First-principles data

| Crystal | Space group | System | Functional | Remark | Result | observed |
|---|---|---|---|---|---|---|
| Tl<sub>3</sub>ReO<sub>5</sub> | I4mm | - | r²SCAN | - | electron band mass 1.64 m₀ | - |
| SrCl<sub>2</sub> | Pnma | - | HSE | - | calculated band-gap energy 6.80 eV | SrCl2 (Fm-3m): band gap 7.5 eV (Cl K and L2) |
| ReTc<sub>5</sub>Sn<sub>2</sub>As<sub>12</sub> | Cmc2<sub>1</sub> | gap: HSE06, wavelength: 2000, thickness: 500 | r2SCAN+rVV10 with independent particles and HSE06's gap, at 2000 nm | - | sub-direct-gap refractive index n(2000 nm) 4.84; Δn at 2000 nm (for hν < direct E<sub>g</sub>) 0.021 | - |
| NbO<sub>2</sub> | P2<sub>1</sub>/c | temperature: 300 | Boltzmann equation in r2SCAN | - | average κ<sub>L</sub> at 300 K (BTE, r2SCAN) 9.18 W m-1 K-1 | NbO2 (I41/a): thermal conductivity 3 W/(m K) (film, 68 nm, in the basal plane, 295 K, time-domain thermoreflectance) |
| BeSn(PO<sub>4</sub>)<sub>2</sub> | P-4 | - | r2SCAN+rVV10 | - | ρ 3.21 g/cc; energy above the convex hull of competing phases 144 meV per atom; energy of cohesion 5.38 eV/atom | - |
| AgBr | Cmcm | - | r²SCAN | without LO-TO splitting | highest-frequency Γ mode without LO–TO splitting 125 1/cm | AgBr (Fm-3m): highest zone-centre phonon 85 cm⁻¹ (25 K, far-infrared reflection) |
| TlAgSnTe<sub>2</sub> | C2/m | - | r2SCAN+rVV10 | - | magnetization M 0.00 μ_B/atom | - |
| Na<sub>3</sub>Al(PO<sub>4</sub>)<sub>2</sub> | C2/c | - | r²SCAN | - | formation energy per atom -2.62 eV/atom | - |
| RuOsBeO | P3m1 | - | r²SCAN | - | absorption length at 30.4 nm (TDDFT) 20.1 nm; absorption length at 58.4 nm (TDDFT) 3.9 nm; reflectance at a wavelength of 30.4 nm from time-dependent density functional theory 1.28 %; reflectance at a wavelength of 58.4 nm from time-dependent density functional theory 33.9 % | - |
| Tl2I3Br | I4mm | gap: HSE06, wavelength: 1550, thickness: 500 | r2SCAN+rVV10 with independent particles and HSE06's gap, where absorption reaches 1 per μm | by direct transitions alone, 0.39 eV above the indirect gap | threshold energy hν for an absorption coefficient of 1 per micron 2.52 eV | - |
| V2H | P-4m2 | - | r²SCAN | - | cell volume per atom 9.7 Å^3/atom | - |
| InCl | Cmcm | - | r²SCAN | - | formation energy per atom -0.98 eV/atom | InCl (II): formation enthalpy -44.5 kcal/mol (298 K) |
| Nb<sub>2</sub>ReRh | Fm-3m | - | r²SCAN | - | largest local moment 0.57 μB; magnetization 0.00 T; magnitude of the spin polarisation of the Fermi-level density of states 0.0 %; ferromagnetic stabilization energy relative to the lowest competing magnetic order -17 meV per magnetic atom | - |
| ScRuSb | Pnma | - | r²SCAN | - | energy above the convex hull of competing phases 51 meV per atom; Fermi-level density of states 0.21 per eV per atom | - |
| Na<sub>2</sub>(NO<sub>2</sub>)(NO<sub>3</sub>) | P1 | - | r²SCAN | - | highest longitudinal piezoelectric charge constant 7.8 pC/N; maximum longitudinal piezoelectric stress coefficient 0.17 C/m2; piezoelectric voltage coefficient g<sub>33</sub> along the direction of its maximum 174.2 mV m/N; hydrostatic piezoelectric strain constant 3.3 pC/N; maximum shear piezoelectric coefficient 14.9 pC/N | - |
| Hf<sub>2</sub>Zr<sub>3</sub>Ir<sub>3</sub>N | P4/mmm | - | r²SCAN | - | cell volume per atom 17.0 Å^3/atom | - |
| scheelite-type SmVO<sub>4</sub> | - | temperature: 300 | r²SCAN | - | lattice contribution to the thermal conductivity at 300 K, maximized over direction (Boltzmann equation, r2SCAN functional) 7.24 W m-1 K-1; isotope-pure κ<sub>ph</sub> at T = 300 K, averaged over directions (BTE, r2SCAN) 6.86 W m-1 K-1; r2SCAN BTE 4ph share of heat-carrying phonon scattering at T = 300 K 3 %; phonon MFP at 50% of cumulative κ<sub>L</sub> at 300 K from the Boltzmann transport equation with r2SCAN 33.3 nm; κ<sub>L</sub> along a at 300 K (BTE, r2SCAN) 7.24 W m-1 K-1; r2SCAN lattice thermal conductivity κ<sub>L</sub> in the b direction at 300 K from the phonon Boltzmann equation 7.24 W m-1 K-1 | - |
| BaAuSi | P6<sub>3</sub>/mmc | - | GGA-PBEsol | - | intrinsic resistivity at 300 K 36.2 μΩ-cm | - |
| BaSeS | C2 | - | r2SCAN+rVV10 | - | calculated smallest valence-to-conduction band separation at the same k-point 1.50 eV | - |
| TaSeS | P3m1 | - | vdW-DF-cx | - | magnetization M 0.00 μ_B/atom | - |
| rutile (TiO<sub>2</sub>) | - | - | HSE | - | calculated band-gap energy 3.36 eV | band gap 3.0 eV (rutile) |
| Li<sub>2</sub>PtIn | F-43m | - | GGA-PBEsol | - | phonon-limited resistivity along the most conductive direction at 300 K 8.85 μΩ-cm; maximum-to-minimum directional resistivity ratio 1.00; electrical resistivity of a square nanowire 8 nm wide at 300 K 22.0 μΩ-cm | - |
| ZnGa<sub>2</sub>P<sub>4</sub> | P2<sub>1</sub> | temperature: 300, bands: hse06, carriers: holes, doping: 19 | r2SCAN's bands fitted to HSE06's (with spin-orbit coupling) | - | band gap used in the calculation (HSE06 with spin-orbit coupling) 2.06 eV | - |
| ordered Na<sub>0.5</sub>Li<sub>0.5</sub>Pd | P-6m2 | - | GGA-PBEsol | - | intrinsic resistivity at 300 K 4.1 μΩ-cm | - |
| CsAu<sub>2</sub>Cd<sub>2</sub> | I4/mmm | - | r2SCAN+rVV10 | - | largest plasma energy ħω_p along any direction 4.78 eV; plasma frequency anisotropy (ω<sub>p</sub>,max − ω<sub>p</sub>,min) 0.20 eV | - |
| CaCuO<sub>2</sub> | Amm2 | - | rev-vdW-DF2 | - | largest local moment 0.27 μB; magnetization 0.00 T; ferromagnetic stabilization energy relative to the lowest competing magnetic order -7 meV per magnetic atom | CaCuO2 (P4/mmm): ordered moment 0.51 μB (for Cu) |
| MgIr<sub>2</sub>Al | P4/mmm | - | phonons alone in r2SCAN, at 300 K | - | electron λ<sub>mfp</sub> (300 K, r2SCAN) 50.3 nm | - |
| Bi<sub>2</sub>Te<sub>2</sub>S | R3m | - | HSE06+D3 | - | cell volume per atom 29.9 Å^3/atom | Bi2Te2S (R-3m): volume 32.48 Å³/atom (diffraction) |
| LiCaCd | Imma | - | r2SCAN, from the optical spectrum | - | intraband plasma energy ħω_p 5.41 eV | - |
| GeO(SO<sub>4</sub>) | C2/c | - | r2SCAN+D4 | - | formation energy per atom -1.50 eV/atom | - |
| La2O2(C4O4) | C2/m | - | r2SCAN+rVV10 | - | cell volume per atom 13.2 Å^3/atom | - |
| ordered Hf<sub>0.5</sub>Zr<sub>0.5</sub>O<sub>2</sub> | P-1 | - | GW (G₀W₀@r2SCAN) | - | calculated band-gap energy 5.81 eV | - |